| compound | space group | system | observed | functional | remark | result |
|---|---|---|---|---|---|---|
| Sn4Se5S3 | Cm | 2D sheet, 3-layer-thick film | - | r2SCAN+D3(BJ) | - | average nearest-neighbor distance ⟨dNN⟩ 2.634 angstrom; geometric thickness (center to center of the outermost atoms) 15.50 angstrom; average interlayer distance d 6.156 angstrom |
| TaVO5 (010) surface | P2_1/m | 7.4 Å thick | - | r2SCAN | - | calculated E_gap 1.9 eV |
| ZnSnSb2 (11-20) surface | R3m | 8.9 Å thick | - | PBEsol | - | electron work function 4.5 eV |
| Cu2WP2Cl2 | Fmm2 | - | - | PBE0 | - | calculated E_gap 1.7 eV |
| Ge3Si3N8 | R-3m | substitutional Bi impurity at the Ge site, substitution level 1/6 | - | mBJ | - | calculated max. energy gap near EF 1.151 eV; calculated energy separation between the highest filled and lowest empty states 0.000 eV |
| Ge2BiSbTe5 | Cm | (010) surface, 12.3 Å film | - | TPSS | - | calculated smallest direct gap 0.753 eV |
| 3C-SiC | F-43m | (110) surface, 9.2 Å film, hydrogen-capped | - | r2SCAN | - | E_vac − E_VBM 5.3 eV |
| YB2C2 | P4/mbm | substitutional Sc impurity at the Y site, substitution level 1/8 | - | r2SCAN | - | ΔE_sub 0.6 eV |
| ThRhSi3 | I4mm | (100) surface, 8.5 Å film | - | PBEsol | - | electron work function 3.9 eV |
| NbC (110) surface | F-43m | 5.1 Å thick | - | PBEsol | - | average nearest-neighbor distance ⟨dNN⟩ 2.025 angstrom; film thickness t from the outermost nuclear positions 3.543 angstrom; smallest interatomic separation 2.007 angstrom |
| Co (111) surface | Fm-3m | 4.1 Å thick | Co (Fm-3m): mean surface energy = 2.282 J/m² (high temperature, near melting point) | PW91 | doubtful: it includes the strain energy of another functional's geometry | surface energy 2.0 J m⁻² |
| Hf2ZrS4Se2 | C2/m | - | - | PBE+D3(BJ) | doubtful | effective mass of electrons 0.53 m₀ |
| LiTiO2 | - | (001)-oriented slab, around 8 angstroms thick, outermost titanium swapped out for iron | - | PBEsol | - | average nearest-neighbor distance ⟨dNN⟩ 1.994 angstrom; geometric thickness (center to center of the outermost atoms) 6.765 angstrom; nearest-neighbour separation between a substitutional atom and the host film 2.014 angstrom |
| ferroelectric LiNbO3 | R3c | - | volume = 10.63 Å³/atom (293 K, diffraction) | SevenNet-l3i5 (machine-learned potential) | - | volume 11 Å3/atom |
| MnZnS2 | P3m1 | (11-20) surface, 3.8 Å film | - | r2SCAN | not the ground state | average nearest-neighbor distance ⟨dNN⟩ 2.278 angstrom; film thickness t from the outermost nuclear positions 2.313 angstrom; smallest interatomic separation 2.255 angstrom |
| TaNbN2 (11-20) surface | P-6m2 | 5.9 Å thick | - | r2SCAN+SOC | - | electron work function 3.9 eV |
| HfTiO4 | I-4m2 | substitutional Ga impurity at the Ti site, (001)-oriented, in-plane biaxial strain of -1.6%, 1 of 5 sites doped | - | PBE+U | - | total spin magnetic moment of the cell 1 μ_B; highest spin moment of any atom 0.099 μ_B |
| Fe3Co | Cmmm | (010) surface, 6.0 Å film | - | LDA | - | DOS within ~0.2 eV of EF 1.046 states/eV per atom; spin polarisation near the Fermi level -51.54 %; highest spin moment of any atom 2.658 μ_B |
| WMoGe2Si2 (100) surface | Cmmm | 9.3 Å thick | - | PBE | - | surface energy 1.9 J m⁻² |
| HfPdBi | I4mm | neutral Bi-on-Pd antisite, 27-atom cell, from the pure elements | - | PBEsol | doubtful: it includes the strain energy of another functional's geometry | formation energy 2.0 eV |
| LiIn2Ag | P4/mmm | - | - | PBEsol | - | calculated E_gap 0.0 eV |
| Ta2VC3 | I4/mmm | neutral vacant C site (next to 2 Ta and 4 V), 30-atom cell, μi = μi(pure element) | - | rev-vdW-DF2 | doubtful: it includes the strain energy of another functional's geometry | formation energy 0.2 eV |
| Co3Pt2Ni3 | Pmmm | substitutional Ru impurity at the Co site (next to 2 Co, 6 Ni and 4 Pt), substitution level 1/12 | - | PET-OMat-S (machine-learned potential) | - | ΔE_sub 0.6 eV |
| WMoGeSi3 | Amm2 | - | - | PBE | - | volume 14 Å3/atom |